PET-OMat-S (machine-learned potential) gives LaHfRh2 in P4/mmm a frequency of the lowest Γ-point optical mode (negative values denote imaginary frequencies) of 55.48 1/cm.
MACE-MPA-0 (machine-learned potential) predicts that TiNb2Au9 in P-3m1, No. 164 has a volume of 18.2 Å^3/atom.
HSE06 predicts that Fe7Pt in Im-3m, No. 229 has a net magnetization of 2.59 μ_B/atom.
HSE06+BSE gives SnGeSi2O8 in Cmm2, No. 35 a BSE refractive index at 589 nm of 1.916.
RPA@r2SCAN predicts that Ta2HfSiC4 in P3m1, No. 156 has a formation enthalpy of -0.07 eV/atom.
PBEsol+D3(BJ) predicts that stannite CuZn2InS4 in I-42m (+2.4% uniaxial strain along [110]) has a strain energy of 2.562 meV atom⁻¹ and a σ_uniaxial (tensile > 0) of 1.768 GPa.
PBEsol predicts that RuGa2 in Fddd, No. 70 (biaxially strained by +2.25% in the (001) plane) has a volume of 14.3 Å^3/atom.
r2SCAN+rVV10 gives SrPbHf2O6 in Imm2, No. 44 (fixed BaPbHf2O6 cell) a calculated minimum vertical band gap of 4.202 eV.
HSE06 gives Pb3HfTi2O9 in P4mm a calculated minimum vertical band gap of 3.947 eV.
PBEsol gives In2SnSTe2 in P3m1, No. 156 (fixed In2GeSTe2 cell) a frequency of the lowest Γ-point optical mode (negative values denote imaginary frequencies) of 68.19 1/cm.
r2SCAN predicts that CaCd2In in Fm-3m, No. 225 has a volume of 24.1 Å^3/atom.
PET-OMAD-S (machine-learned potential) gives KS in P-6m2 a volume of 29.5 Å^3/atom.
r2SCAN+SOC predicts that TlTeS in P1, No. 1 (biaxially strained by +0.75% in the (001) plane) has a calculated band gap of 1.02 eV.
PBEsol predicts that Ca2La4Sn2ON in I4/mmm, No. 139 has a formation enthalpy of -1.33 eV/atom.
As measured, Al0.75Ga0.25N (alloy, P63mc) has a band gap of 5.2 eV (film, doped, 295 K, photoluminescence). HSE06 gives ordered Al0.75Ga0.25N in Cm, No. 8 a calculated band gap of 4.91 eV.
SCAN+rVV10 predicts that AuGa2AlSb4 in C2/m, No. 12 has a volume of 23.5 Å^3/atom.
TPSS gives Ge2Sn4Se5Te in P3m1 (-1.5% biaxial strain in the (11-20) plane) a volume of 26.3 Å^3/atom.
HSE12s gives Zr2VAl3 in R-3m, No. 166 (remark: doubtful) a stiffness matrix element C44 of 104.4 GPa, a Poisson's ratio from the Hill-averaged bulk and shear moduli of 0.171, a longitudinal acoustic velocity (polycrystalline average) of 7.103 km/s, an aggregate shear-wave velocity VS of 4.474 km/s and a θD from the mean sound velocity of 559.4 K.
optPBE-vdW predicts that Sn3Ge3S2Te4 in Cm has a hole effective mass (harmonic mean over directions) of 0.238 mₑ.
r2SCAN+rVV10 predicts that SnSe in P3m1, No. 156 has an electronic density of states near the Fermi level (within about 0.2 eV) of 0.042 states/eV per atom.
HSE06 predicts that CsRbK2BeAs2 in R3m, No. 160 has a highest Gamma-point phonon wavenumber of the calculated cell of 785.1 1/cm and a formation energy referenced to the R-3m phases of Cs2K2BeAs2 and Rb2K2BeAs2 of 3.337 meV atom⁻¹.
r2SCAN gives Be4ZnSe5 in I-4m2 a hole effective mass (harmonic mean over directions) of 0.410 mₑ.
PBEsol predicts that FrK3Br4 in Cmmm has a calculated minimum vertical band gap of 4.019 eV.
r2SCAN predicts that Lu2CrO6 in I-42m, No. 121 (+4.5% shear, axes [110] and [001]) has a frequency of the lowest Γ-point optical mode (negative values denote imaginary frequencies) of 72.18 1/cm, an average high-frequency dielectric constant of 4.298 and a long-wavelength index of refraction (isotropic average) of 2.073.